## Lu10CuAu (I4/mmm, no. 139), +2.4% uniaxial strain along [001]
r2SCAN meta-GGA results
volume: 26.8 Å³ per atom

## Li6PO5F (F-43m)
SOGGA results
volume: 10.3 Å³ per atom

## SrAl2O4 (Pnma), at 10 GPa
r2SCAN meta-GGA results
volume: 9.7 Å³ per atom
lab value: SrAl2O4 (P21) at ambient pressure: volume 13.71 Å³/atom (diffraction)

## Y2ZnSb (Amm2, no. 38)
DFT (PBEsol) results
volume: 24.5 Å³ per atom

## ScZn2 (P6/mmm)
DFT-LDA results
volume: 16.1 Å³ per atom

## Zr6AgP2 (P-62m, no. 189)
DFT (PBEsol) results
volume: 19.0 Å³ per atom

## ZnSnO3 (Amm2)
AM05+U results
volume: 16.4 Å³ per atom

## Hf3Si2 (P4/mbm, no. 127), -1% biaxial strain in the (001) plane
PET-OMat-S (machine-learned potential) results
volume: 17.9 Å³ per atom

## CoSi2 (Cmce, no. 64)
GFN1-xTB (tight binding) results
volume: 13.3 Å³ per atom
lab value: CoSi2 (Fm-3m): volume 12.87 Å³/atom (diffraction)

## NaBiSn2O6 (R3)
DFT-LDA results
volume: 12.7 Å³ per atom

## Zr5Ru3 (P4/mmm, no. 123)
r2SCAN meta-GGA results
volume: 18.6 Å³ per atom

## FeNi2Te4 (C2/m, no. 12), at 10 GPa
rev-vdW-DF2 results
volume: 18.2 Å³ per atom

## CoPd7 (Fm-3m)
r2SCAN meta-GGA results
volume: 14.6 Å³ per atom

## NiCu2Sn4 (C2/m, no. 12)
HSE06 hybrid DFT results
volume: 19.1 Å³ per atom

## V3Ag4 (P6/mmm, no. 191)
PET-MAD-S 1.6 (machine-learned potential) results
volume: 15.9 Å³ per atom

## zinc blende BeS (F-43m, no. 216), -2% uniaxial strain along [110]
r2SCAN meta-GGA results
volume: 14.3 Å³ per atom

## AuN2Te (P-1, no. 2)
DFT-LDA results
volume: 23.8 Å³ per atom

## K2CaZnSTe2 (Cm)
r2SCAN meta-GGA results
volume: 33.5 Å³ per atom

## rhombohedral Bi2Se3, -3% uniaxial strain along [0001]
GFN1-xTB (tight binding) results
volume: 25.4 Å³ per atom
lab value: unstrained Bi2Se3 (R-3m): volume 28.38 Å³/atom (diffraction)

## Hf3Al2B4 (R32, no. 155), +1.6% uniaxial strain along [1-100]
r2SCAN+SOC results
volume: 12.5 Å³ per atom

## YZn2 (P-62m, no. 189)
HSE06 hybrid DFT results
volume: 20.3 Å³ per atom

## CaCu2SiS4 (I-42m), +1.6% uniaxial strain along [100]
DFT-LDA results
volume: 18.7 Å³ per atom

## In3Al2As5 (R3m, no. 160), +4.5% uniaxial strain along [0001]
r2SCAN meta-GGA results
volume: 26.9 Å³ per atom

## Hg2CuTi-type Ti2CoSi
SevenNet-l3i5 (machine-learned potential) results
volume: 13.7 Å³ per atom

## CsLiPdF6 (P312)
DFT (PBEsol) results
volume: 17.5 Å³ per atom

## rutile-type RuO2
DFT-LDA results
volume: 10.1 Å³ per atom
lab value: volume 10.45 Å³/atom (diffraction)

## LiRbK2OI2 (I4mm)
DFT (PBEsol) results
volume: 33.3 Å³ per atom

## LiCu3TiTe4 (P-43m, no. 215), +4.5% biaxial strain in the (111) plane
r2SCAN meta-GGA results
volume: 26.3 Å³ per atom

## CdHgS2 (R3m, no. 160)
DFT-LDA results
volume: 24.4 Å³ per atom

## GaBP2 (P-4m2, no. 115), at 2 GPa
DFT (PBEsol) results
volume: 15.2 Å³ per atom

## AuInSSe (I2_12_12_1, no. 24)
HSE06 hybrid DFT results
remark: doubtful: this method may have relaxed the cell to another structure than the given one
volume: 26.0 Å³ per atom

## SrAlInSnO6 (R3, no. 146)
PET-OMat-S (machine-learned potential) results
volume: 14.9 Å³ per atom